{"compound": "hexagonal YInO3", "space_group": "P6_3cm, hexagonal", "system": "substitutional antimony on the indium site (SbIn), on 1 of 6 sublattice sites", "method": "r2SCAN+rVV10", "ΔE_sub [eV]": 2.21}
{"compound": "CuTa2O6", "space_group": "Immm, orthorhombic", "system": "substitutional tin on the tantalum site (SnTa), on 1 of 8 sublattice sites", "method": "LDA+U", "total spin magnetic moment of the cell [μ_B]": 3, "highest spin magnetic moment among all atomic sites [μ_B]": 0.624}
{"compound": "La2HfO5", "space_group": "Cmcm, orthorhombic", "system": "substitutional zirconium on the lanthanum site (ZrLa), on 1 of 8 sublattice sites", "method": "rVV10", "remark": "doubtful: it includes the strain energy of another functional's geometry", "ΔE_sub [eV]": 1.66}
{"compound": "HfZr4TiN6", "space_group": "P3m1", "system": "Se substituting for N (site 1 of 6), 1 in 18", "method": "r²SCAN", "remark": "doubtful", "ΔE_sub [eV]": 3.47}
{"compound": "Y5RhAu4", "space_group": "P4/mmm, tetragonal", "system": "neutral yttrium-on-gold antisite defect (YAu) (8-fold site), supercell size: 40 atoms, reference: pure elements", "method": "MS0", "remark": "doubtful: it includes the strain energy of another functional's geometry", "ΔEf [eV]": 3.30}
{"compound": "Ag2ZnSiTe4", "space_group": "I-4, tetragonal", "method": "GGA-PBEsol", "VRH shear modulus G [GPa]": 18.06, "VRH Young's modulus [GPa]": 48.44, "second-order elastic constant C11 [GPa]": 67.88, "second-order elastic constant C12 [GPa]": 42.86}
{"compound": "RbAuS2", "space_group": "P4/mbm", "method": "r²SCAN", "remark": "doubtful", "hole eff. mass (directional harmonic avg.) [m_0]": 1.002}
{"compound": "Ga2Al3N5", "space_group": "I4/mmm", "system": "Zn substituting for Al (site 1 of 2), 1 in 15", "experiment": "Ga2Al3N5 (alloy, P63mc): band gap = 5.0 eV (film, 10 K, band-edge photoluminescence peak)", "method": "TASK", "remark": "doubtful: the moment doesn't fit the electron count, so bands are partly filled on this k-mesh", "calculated maximum gap around the Fermi energy [eV]": 3.146, "calculated HOMO-LUMO gap [eV]": 0.000}
{"compound": "Fe11Si5", "space_group": "Pm-3m, cubic", "system": "substitutional platinum on the iron site (PtFe) (next to 3 Fe and 5 Si), on 1 of 22 sublattice sites", "method": "r²SCAN", "ΔE_sub [eV]": -0.71}
{"compound": "SrSiF", "space_group": "C2/m, monoclinic", "method": "DFT-LDA", "calculated VBM–CBM gap [eV]": 0.36}
{"compound": "Y2SnS", "space_group": "I4_1/amd, tetragonal", "method": "r2SCAN+D3(BJ)", "mean atomic volume [Å³/atom]": 25.6}
{"compound": "MgTe", "space_group": "R-3m, rhombohedral", "system": "two-dimensional crystal, 2 ML", "method": "r2SCAN+D3(BJ)", "energy of cleavage [J m-2]": 0.22}
{"compound": "Sc2AsSe", "space_group": "P4/mmm, tetragonal", "system": "neutral arsenic-on-scandium antisite defect (AsSc) (next to 4 As and 2 Se), cell size N_atoms = 32", "method": "GGA-PBEsol", "near-Fermi-level density of states (DOS, window half-width ≈ 0.4 eV) [states/eV per atom]": 0.393}
{"compound": "Ba3Sr2CaPd3Ag3", "space_group": "C2, monoclinic", "method": "HSE", "mean atomic volume [Å³/atom]": 31.4}
{"compound": "HAlSO5", "space_group": "C2/c, monoclinic", "system": "substitutional lead on the aluminum site (PbAl), on 1 of 4 sublattice sites", "method": "r²SCAN", "total spin magnetic moment of the cell [μ_B]": 1, "highest spin magnetic moment among all atomic sites [μ_B]": 0.213}
{"compound": "Ba4Sn11Ge", "space_group": "Imm2, orthorhombic", "method": "MACE-MPA-0 (machine-learned potential)", "formation energy per atom [eV atom⁻¹]": -0.41}
{"compound": "V4WRu", "space_group": "Cmmm", "system": "(100) surface, 8.4 Å film", "method": "r²SCAN", "calculated VBM–CBM gap [eV]": 0.00}
{"compound": "Ti2MoC3", "space_group": "Pnma", "method": "PET-OMat-S (machine-learned potential)", "mean atomic volume [Å³/atom]": 10.2}
{"compound": "Cs2ZrCl4Br2", "space_group": "C2/m, monoclinic", "system": "neutral missing cesium atom (VCs), cell size N_atoms = 36", "method": "DD-r2SCANH", "total spin magnetic moment of the cell [μ_B]": 1, "highest spin magnetic moment among all atomic sites [μ_B]": 0.250}
{"compound": "Nb2W2S5Se3", "space_group": "P1, triclinic", "system": "substitutional phosphorus on the selenium site (PSe) (site 1 of 3), on 1 of 6 sublattice sites", "method": "HSE", "remark": "doubtful: it includes the strain energy of another functional's geometry", "ΔE_sub [eV]": 1.52}
{"compound": "BaAlGeF", "space_group": "P4/nmm", "system": "(101) surface, 7.7 Å film", "method": "HSE", "calculated VBM–CBM gap [eV]": 0.35}
{"compound": "La2Pt3Zn2", "space_group": "P2_1/m, monoclinic", "system": "neutral missing lanthanum atom (VLa) (12-fold site), cell size N_atoms = 28", "method": "HSE03", "near-Fermi-level density of states (DOS, window half-width ≈ 0.4 eV) [states/eV per atom]": 0.374}
{"compound": "ScAlTe3", "space_group": "R-3, rhombohedral", "method": "WC", "formation energy per atom [eV atom⁻¹]": -0.79}
{"compound": "RhPt", "space_group": "P4/nmm, tetragonal", "method": "GGA-PBEsol", "mean atomic volume [Å³/atom]": 14.3}
{"compound": "TiNbCo8Al2", "space_group": "P3m1, trigonal", "system": "neutral aluminum-on-cobalt antisite defect (AlCo) (site 4 of 4), cell size N_atoms = 36", "method": "GGA-PBEsol", "near-Fermi-level density of states (DOS, window half-width ≈ 0.4 eV) [states/eV per atom]": 1.193, "electron spin polarization in an energy window around EF [%]": -13.62, "total spin magnetic moment of the cell [μ_B]": 9.951, "highest spin magnetic moment among all atomic sites [μ_B]": 0.945}
{"compound": "Ti4W4Co4NiPt3", "space_group": "Immm, orthorhombic", "method": "MACE-MPA-0 (machine-learned potential)", "bulk modulus B0 [GPa]": 232}
{"compound": "Mg3Y2Si3N8", "space_group": "Pm, monoclinic", "system": "substitutional aluminum on the silicon site (AlSi) (site 2 of 2), on 1 of 6 sublattice sites", "method": "r²SCAN", "a-axis length [Å]": 4.887, "b lattice parameter [Å]": 6.485, "lattice parameter c [Å]": 6.167, "doped-site bond distance d_avg, averaged over the 4 nearest neighbours [Å]": 1.884, "relative variation of the volume per atom [%]": 0.969}
{"compound": "CoPdNi2", "space_group": "I-4m2, tetragonal", "system": "(100)-oriented surface, 3.6 Å slab", "method": "HISS", "remark": "doubtful: the cells may be in different spin or electronic states, so their differences needn't come from the stated change", "near-Fermi-level density of states (DOS, window half-width ≈ 0.2 eV) [states/eV per atom]": 0.284, "electron spin polarization in an energy window around EF [%]": -14.73, "highest spin magnetic moment among all atomic sites [μ_B]": 2.022}
{"compound": "BaIn3Bi", "space_group": "I4mm, tetragonal", "system": "(100)-oriented surface, 7.3 Å slab", "method": "r²SCAN", "remark": "doubtful: the cells may differ in a second way, such as a distortion that only some of them made, so their differences needn't come from the stated change", "vacuum work function [eV]": 3.60}
{"compound": "SiC", "space_group": "Amm2, orthorhombic", "system": "neutral silicon-on-carbon antisite defect (SiC) (next to 1 C), cell size N_atoms = 48", "experiment": "undoped SiC (α, P63mc): band gap = 3.02 eV (indirect)", "method": "HSE", "calculated maximum gap around the Fermi energy [eV]": 1.076, "calculated HOMO-LUMO gap [eV]": 1.076}
{"compound": "Mg4NbRh5", "space_group": "P4/mmm", "system": "(110) surface, 8.8 Å film", "method": "r²SCAN", "vacuum work function [eV]": 4.36}
{"compound": "MgSc2Ru4Al", "space_group": "P4/mmm, tetragonal", "method": "GGA-PBEsol", "near-Fermi-level density of states (DOS, window half-width ≈ 0.4 eV) [states/eV per atom]": 0.973}